At the revPBE level, trigonal Nb₂Mn₄O₉ (P-3c1) shows a spin moment at the Mn site of 4.04 Bohr magnetons. In the lab, it shows an ordered moment of 5 μB (trigonal, for Mn, 4.2 K). At the SCAN level, orthorhombic barium manganese fluoride (Cmc2₁) shows a spin moment at the Mn site of 4.16 Bohr magnetons. Measurements on it find an ordered moment of 4.8 μB (for Mn, neutron diffraction). At the r²SCANh level, BaMn2As2 (I4/mmm) shows a spin moment at the Mn site of 4.16 Bohr magnetons. Measurements on BaMn2As2 (I4/mmm) find an ordered moment of 3.88 μB (tetragonal ThCr2Si2-type, for Mn, 10 K, neutron powder diffraction). At the LDA level, orthorhombic lithium manganese phosphate (Pnma) shows a spin moment at the Mn site of 3.98 Bohr magnetons. In the lab, LiMnPO4 (Pnma) shows an ordered moment of 4.29 μB (for Mn). According to r2SCAN, hexagonal holmium manganite (P6₃cm) (remark: 4f moments left out) has a spin moment at the Mn site of 3.17 Bohr magnetons. Experiment gives HoMnO3 (P63cm) an ordered moment of 3.5 μB (hexagonal YMnO3 type, for Mn, neutron diffraction). At the r²SCANh level, manganese titanate-I shows a spin moment at the Mn site of 4.14 Bohr magnetons. In the lab, it shows an ordered moment of 4.529 μB (for Mn, 5 K, neutron powder diffraction). According to r²SCAN+D3, monoclinic Mn₃Sm₂Sb₄S₁₂ (C2/m) (remark: D3 may have made this false; 4f moments left out) has a spin moment at the Mn site of 4.21 Bohr magnetons. At the HSE06 level, tetragonal Mn₂BaSb₂ (I4/mmm) shows a spin moment at the Mn site of 4.41 Bohr magnetons. Experimentally, it has an ordered moment of 3.83 μB (tetragonal ThCr2Si2-type, single crystal, for Mn, 6 K, single-crystal neutron diffraction). At the vdW-DF-cx level, alpha-manganese arsenide (P6₃/mmc) shows a spin moment at the Mn site of 2.49 Bohr magnetons and a spin moment at the As site of 0.09 Bohr magnetons. In the lab, it shows an ordered moment of 3.4 μB (NiAs type, for Mn) and an ordered moment of 0.23 μB (NiAs type, for As, induced, antiparallel to Mn moment, neutron diffraction). At the BLYP level, perovskite rubidium manganese fluoride shows a spin moment at the Mn site of 4.19 Bohr magnetons. At the LAK level, cubic MnRu₂Ge (Fm-3m) shows a spin moment at the Mn site of 3.60 Bohr magnetons. Experiment gives it an ordered moment of 3.8 μB (for Mn, neutron diffraction). According to vdW-DF2, orthorhombic Mn₃B₄ (Immm) has a spin moment at the Mn site of 1.74 Bohr magnetons. Experiment gives it an ordered moment of 0.44 μB (orthorhombic, for Mn, 4.2 K, Mn II site).